When Sr2MgTeO6 in C2/m is calculated with DD-RSH-CAM, the calculated band gap is 6.4 eV. We ran v2-sregTM on Ir5Al4Ge in P4/mmm (-2% [110] uniaxial strain) and found that its calculated band gap is 0.0 eV. When TiGaAl2 in I4/mmm is calculated with r²SCAN, the enthalpy of formation is -0.4 eV per atom. We ran BEEF-vdW on MgTaNi2 in Fm-3m and found that its N(E) within ~0.2 eV of E_F is 0.902 states/eV per atom, its average Fermi velocity is 3.086 10⁵ m/s, its shear modulus (VRH average) is 61.69 GPa, its VRH-averaged elastic modulus E is 163.0 GPa, its elastic constant C11 is 208.2 GPa and its elastic constant C12 is 123.8 GPa. When Nb2Co3NiSi4 in C222 is calculated with SevenNet-0 (machine-learned potential), the shear modulus (VRH average) is 34.69 GPa, the VRH-averaged elastic modulus E is 98.41 GPa, the max. Γ phonon freq. (computed cell) is 523.9 1/cm, the E_mix (ref. NbNi2Si2 and NbCo2Si2, both I4/mmm) is 6.578 meV/atom, the ν_VRH is 0.418 and the polycrystalline longitudinal elastic wave velocity v_l is 6.027 km/s. We ran HSE on Ga2AlAsSb2 in Imm2 and found that its frequency of the lowest Γ-point optical mode (negative values denote imaginary frequencies) is 62.85 1/cm. When LuAlB2O6 in R-3 is calculated with TM, the calculated band gap is 5.8 eV. When rutile TiO2 in P4_2/mnm is calculated with r²SCAN, the volumetric mass density is 4.230 g/cm3, the average distance from each atom to its closest neighbor is 1.952 Å, the cell parameter a is 4.602 Å, the length of lattice vector c is 2.961 Å and the shortest interatomic distance involving Ti is 1.952 Å. Measurements on it find a density of 4260 kg/m³ (rutile, 298 K) and a = 4.6, c = 2.94 Å (rutile type). We ran r²SCAN on Cd2AlIn3O8 in R-3m and found that its m_e* is 0.23 m0. We ran HSE on CuInTe2 in I-42d (-0.5% (110) biaxial strain) and found that its calculated minimum direct band gap is 1.034 eV, its strain energy per atom is 0.435 meV/atom and its ⟨σ_∥⟩ (tension positive) is -0.451 GPa. As measured, unstrained CuInTe2 (I-42d) has a band gap of 0.95 eV. We ran B3LYP on SnGe2SiO8 in C2/m and found that its volume is 10 A^3/atom. We ran HISS on PbAgBi in P6_3mc and found that its N(E) within ~0.2 eV of E_F is 0.187 states/eV per atom, its shear modulus (VRH average) is 15.70 GPa, its VRH-averaged elastic modulus E is 42.41 GPa, its elastic constant C11 is 73.53 GPa, its elastic constant C12 is 49.34 GPa and its elastic constant C13 is 36.45 GPa. When BaCaAu2Ag2 in P-3m1 (pressurized to 4 GPa) is calculated with HSE, the N(E) within ~0.2 eV of E_F is 0.273 states/eV per atom. We ran HSE on CdCo2P2 in I4/mmm (+1.5% biaxial strain in the (100) plane) and found that its frequency of the lowest Γ-point optical mode (negative values denote imaginary frequencies) is 116.3 1/cm. When Ag2HgSnS4 in I-42m (-0.5% [001] uniaxial strain) is calculated with HISS, the calculated minimum direct band gap is 1.537 eV, the strain energy per atom is 0.062 meV/atom and the axial stress under uniaxial loading (tensile positive) is -0.161 GPa. In experiments on unstrained Ag2HgSnS4 (wurtzite-stannite, Pmn21), the band gap is 1.32 eV. When WPd4 in R-3m is calculated with EAM (force field), the volume is 16 A^3/atom.